LiCa2NiN2 (P42/mnm), double counting: fixed, bands: r2scan, kelvin: 600 by r2SCAN+DMFT at 600 K with a fixed double counting, paramagnetic -> DMFT spectral gap in the paramagnetic state 1.4 eV, maximum single-axis long-lived local moment of the paramagnetic phase from DMFT 0.85 μ_B, max. local √⟨m_z²⟩ (DMFT) 1.10 μ_B
ZnSc2CrO6 (C2/c) by r2SCAN+U (remark: the magnetic order is undecided) -> highest magnetic moment on any atom 1.72 μ_B, saturation magnetization 0.20 T, FM stabilisation energy against the most favourable competing order 1 meV per magnetic atom
Hf1 K5 N1 O3 (#2) by r2SCAN meta-GGA -> volume per atom 26.5 Å3/atom
Au5 Be1 Sb3 V1 (#12) by r2SCAN+rVV10 -> crystal density 11.95 g cm⁻³, decomposition energy ΔEd (compound minus competing phases) 67 meV per atom, E_coh per atom 3.68 eV per atom, Fermi-level density of states 0.32 per eV per atom
Al2 Mn1 Rh1 (#139), (100) surface by DFT (PBEsol) -> surface energy γ 2.08 J m⁻²
O1 Pb1 Rb3 (#166) by HSE06 with spin-orbit coupling -> computed electronic band gap 0.46 eV
C2 Cr4 Ga1 Li1 (#51) by r2SCAN meta-GGA -> volume per atom 11.6 Å3/atom
Al1 Ca1 I1 O6 (#149) by HSE06 hybrid DFT -> computed electronic band gap 4.87 eV
Nb1 O4 Y1 (#13) by AFQMC on cohesion (with the RPA's size correction) -> atomisation energy per atom calculated with AFQMC 7.22 eV per atom, fraction of the cohesive energy due to electron correlation 36 %
As4 Ni4 Ti3 (#6) by r2SCAN+rVV10 -> magnetic moment 0.00 μB per atom
F1 O1 V1 (#31) by r2SCAN+U -> computed electronic band gap 0.66 eV
Al1 As4 Mn3 Mo1 (#83) by r2SCAN+rVV10 -> magnetic moment 0.00 μB per atom
Cu2RuO5 (P2/m) by r2SCAN meta-GGA -> magnetic moment 0.02 μB per atom
Fe2P-type Mn2P (P-62m) by r2SCAN+rVV10 -> volume per atom 12.3 Å3/atom [experimental value: volume 12.26 Å³/atom (diffraction)]
ReSi18(NH)9(NH2)N20 (P1) by r2SCAN meta-GGA -> crystal density 3.08 g cm⁻³, decomposition energy ΔEd (compound minus competing phases) 61 meV per atom, E_coh per atom 5.29 eV per atom
F7 Pd1 Sc1 Zn1 (#18) by r2SCAN meta-GGA -> volume per atom 13.0 Å3/atom
Ca1 Co1 N1 (#131), (102) surface by DFT (PBEsol) -> surface energy γ 1.53 J m⁻²
Be1 C2 Gd1 (#135) by r2SCAN meta-GGA -> volume per atom 11.1 Å3/atom
Mn5 O8 (#12), (001) surface by r2SCAN meta-GGA (remark: may be polar) -> surface energy γ 1.12 J m⁻²
B2 Re1 (#166) by r2SCAN meta-GGA -> bulk modulus B 347 GPa [experimental value: B2 Re1 (P63/mmc): bulk modulus 317 GPa (polycrystal, 300 K, resonant ultrasound spectroscopy)]
NaCdAs (Pnma) by r2SCAN+rVV10 -> volume per atom 22.3 Å3/atom [experimental value: volume 22.71 Å³/atom (diffraction)]
Mn2 Te5 Y2 (#12) by r2SCAN+rVV10 -> highest magnetic moment on any atom 4.43 μ_B, saturation magnetization 0.00 T, FM stabilisation energy against the most favourable competing order -65 meV per magnetic atom
Y2ScZrO5N (R3m) by r2SCAN meta-GGA -> G-modulus 65 GPa, modulus of elasticity 173 GPa
Cs2AgSbCl6 double perovskite, (331) surface by r2SCAN meta-GGA (remark: perhaps lowered by a distortion) -> surface energy γ 0.21 J m⁻²